Simulation summary

* Rb2SnI6 (space group Fm-3m): DFT (LDA) (remark: doubtful) shear modulus (Hill average) 4.69 GPa, Young's modulus (Hill average) 12.89 GPa, elastic constant C11 18.77 GPa, elastic constant C12 16.31 GPa, elastic constant C44 10.45 GPa, Poisson's ratio (Hill average) 0.375
* corundum-type Ga$_2$O$_3$: DFT-r2SCAN shear modulus (Hill average) 103.8 GPa, Young's modulus (Hill average) 271.4 GPa, elastic constant C11 412.0 GPa, elastic constant C12 186.6 GPa, elastic constant C13 137.3 GPa, elastic constant C33 376.9 GPa; vs measured: Ga2O3 (R-3c): Young's modulus 283.4 GPa (film, (0001) face, nanoindentation); Ga2O3 (β, C2/m): shear modulus 88 GPa (298 K, Voigt average of measured single-crystal stiffnesses)